{"compound": "β-Sn", "space_group": "I4_1/amd", "system": "(100) biaxial strain, ε = +2.4%", "method": "DFT-r2SCAN", "electron-phonon mass enhancement parameter λ": 1.115, "electron mean free path (EMFP) at 300 K [nm]": 6.683, "lab value": "unstrained Sn (I41/amd): electron–phonon coupling constant = 0.6 (by McMillan's formula, inverted McMillan formula from Tc and the Debye temperature)"}
{"compound": "BaZnO2", "space_group": "Cmcm", "method": "optB88-vdW", "volume per atom [Å3/atom]": 15.9, "lab value": "BaZnO2 (P3121): volume = 17.00 Å³/atom (diffraction)"}
{"compound": "HfZr3C4", "space_group": "Pm-3m", "method": "DFT (LDA)", "remark": "doubtful: it includes the strain energy of another functional's geometry", "mixing enthalpy with respect to Fm-3m ZrC and Fm-3m HfC [meV per atom]": 4.667}
{"compound": "IrPt2Cu", "space_group": "Pmmm", "method": "DFT-PBEsol", "DOS within ~0.2 eV of E_F [states/eV per atom]": 1.102, "average band velocity magnitude at E_F [10⁵ m/s]": 2.828}
{"compound": "PbCdSn2Se4", "space_group": "P2/m", "system": "uniaxial [100] strain of -1.5%", "method": "DFT-r2SCAN", "cell length a [angstrom]": 7.192, "cell parameter along the b axis [angstrom]": 4.250, "cell length c [angstrom]": 7.392, "D_calc [g/cm^3]": 6.803, "⟨d_NN⟩ [angstrom]": 2.946, "shortest Sn–X distance (X in the first shell) [angstrom]": 2.941}
{"compound": "Mn3FeNi2", "space_group": "P4/mmm", "method": "AM05", "theoretical energy band gap [eV]": 0.00}
{"compound": "CsPbSb", "space_group": "P63mc", "method": "DFT-r2SCAN", "remark": "without LO-TO splitting", "highest Γ-point phonon frequency [cm^-1]": 141}
{"compound": "LaYMo2N6", "space_group": "Amm2", "method": "DFT-HSE06", "theoretical energy band gap [eV]": 1.67}
{"compound": "KSrRhH6", "space_group": "F-43m", "system": "(110) biaxial strain, ε = +2%", "method": "DFT-PBEsol", "remark": "without LO-TO splitting", "highest Γ-point phonon frequency [cm^-1]": 1877}
{"compound": "Ba2ZrPbO6", "space_group": "Fm-3m", "system": "+1% uniaxial strain along [111], other dimensions held", "method": "WC", "strain energy per atom [meV per atom]": 1.079, "tension-positive uniaxial stress [GPa]": 2.352}
{"compound": "Tl2HSBr", "space_group": "P2_1/m", "method": "DFT-PBEsol", "formation energy from the elements [eV per atom]": -0.50}
{"compound": "HfTi4MoN6", "space_group": "P4/mmm", "method": "DFT-PBEsol", "bulk modulus K [GPa]": 298}
{"compound": "Li6YLuAs4", "space_group": "C2/m", "system": "+3% biaxial strain in the (100) plane, other dimensions held", "method": "PET-OMat-S (machine-learned potential)", "strain energy per atom [meV per atom]": 13.66, "half-trace of the in-plane stress tensor (compression negative) [GPa]": 3.921}
{"compound": "BaLiCu2", "space_group": "R3m", "method": "SevenNet-l3i5 (machine-learned potential)", "remark": "without LO-TO splitting", "highest Γ-point phonon frequency [cm^-1]": 364}
{"compound": "HfSn2Se6", "space_group": "R-3", "method": "vdW-DF-cx", "formation energy from the elements [eV per atom]": -0.66}
{"compound": "InAl5As3P3", "space_group": "P3m1", "system": "(0001) biaxial strain, ε = -2%", "method": "rev-vdW-DF2", "theoretical energy band gap [eV]": 0.39}
{"compound": "Zn2Sn2AsBi3", "space_group": "C2", "method": "DFT-HSE06", "volume per atom [Å3/atom]": 32.2}
{"compound": "Mg2Hg3O5", "space_group": "I4/mmm", "method": "DFT-r2SCAN", "formation energy from the elements [eV per atom]": -1.17}
{"compound": "CdAt2", "space_group": "R-3m", "system": "at 2 GPa", "method": "optB88-vdW", "remark": "without LO-TO splitting", "highest Γ-point phonon frequency [cm^-1]": 126}
{"compound": "Ca2CuO3", "space_group": "Immm", "system": "uniaxial [001] strain of +1.5%", "method": "DFT-HSE06", "theoretical energy band gap [eV]": 0.00, "lab value": "unstrained Ca2CuO3 (Immm): band gap = 1.7 eV (electron spectroscopy)"}
{"compound": "HfTaW2Si2", "space_group": "Fmm2", "method": "MACE-MPA-0 (machine-learned potential)", "bulk modulus K [GPa]": 245}
{"compound": "MgPbC4N4S4", "space_group": "I-4", "system": "in the MgHgC4N4S4 lattice", "method": "r²SCAN+rVV10+SOC", "remark": "doubtful: it relaxed to a cell whose proportions differ from the given one's by over 8%", "theoretical smallest direct gap [eV]": 2.370}
{"compound": "TiPtS2Se2", "space_group": "P-3m1", "system": "at 6 GPa", "method": "GFN1-xTB (tight binding)", "remark": "doubtful: it relaxed to a cell whose proportions differ from the given one's by over 8%", "volume per atom [Å3/atom]": 16.5}
{"compound": "AgIn5", "space_group": "P-62m", "method": "DFT-HSE06", "remark": "doubtful: it relaxed to a cell whose proportions differ from the given one's by over 8%", "DOS within ~0.2 eV of E_F [states/eV per atom]": 0.378}